Computed values

GGA-PBEsol predicts that Mo4Au3O12 in Im-3 (-1% biaxial strain in the (001) plane) has an electronic DOS in a window of about ±0.4 eV centered on the Fermi energy of 0.311 states/eV per atom, a total energy per atom referenced to zero strain of 3.749 meV/atom and an average in-plane normal stress (+ tensile, − compressive) of -4.874 GPa. HSE06+D3(BJ) predicts that V2S5 in P21/m (+1% uniaxial strain along [010]) (remark: doubtful) has a computed VBM–CBM gap of 0.36 eV. HSE predicts that YGaSnSi in P4/mmm has a lowest optical-branch frequency at the BZ center (negative for an imaginary mode) of 55.07 cm^-1. LDA gives Pb3ZnSTe3 in R3m a conduction-band effective mass of 0.58 m_e. GGA-PBEsol predicts that Ni13Co2 in C2/m has a ΔH_f of -0.01 eV atom⁻¹. HSE predicts that CsPbInBr5Cl in P1 (at 1.5 GPa) has a computed VBM–CBM gap of 3.50 eV. SevenNet-0 (machine-learned potential) gives KTlBr2 in R-3m (on the lattice of KTlI2) a bulk modulus B_0 of 4 GPa. r²SCAN predicts that Ba2Zn2PBiO in Cm has a V/N of 24.5 Å3/atom. PBEsol+DMFT predicts that Ir2CoNiAl4 in P4mm has a maximum dynamically screened moment of a d shell in the paramagnetic state of 0.353 μ_B, a maximum equal-time d-shell moment of 1.357 μ_B and a mass enhancement factor of 1.453. PET-OMat-S (machine-learned potential) gives CoNi6Sb in P4/mmm a bulk modulus B_0 of 178 GPa. r²SCAN+rVV10 gives Cd6Se4TeS in C222 (remark: doubtful: it includes the strain energy of another functional's geometry) a ΔH_f of -0.69 eV atom⁻¹. r²SCAN predicts that ScP in P63/mmc (started as wurtzite) has an electronic DOS in a window of about ±0.2 eV centered on the Fermi energy of 0.051 states/eV per atom and an energy relative to the NiAs-type phase of 112.8 meV/atom. r²SCAN gives Hf2S3 in C2/m a V/N of 19.8 Å3/atom. HSE predicts that Cu2HgSnS4 in Aem2 has a computed VBM–CBM gap of 0.00 eV. Experiment gives Cu2HgSnS4 (I-42m) a band gap of 0.9 eV (powder, diffuse reflectance). PET-OMat-S (machine-learned potential) gives Cu2SiSe3 in Cc (+3% biaxial strain in the (100) plane) a total energy per atom referenced to zero strain of 15.21 meV/atom and an average in-plane normal stress (+ tensile, − compressive) of 3.645 GPa. r²SCAN predicts that ordered Zn0.5Hg0.5Se0.5Te0.5 in P3m1 has a density of 6.777 g/cm³, a ⟨d_NN⟩ of 2.588 Å, an a of 4.339 Å, a unit-cell edge length c of 21.31 Å and an average nearest-neighbor distance at the 4-coordinate Zn site of 2.598 Å.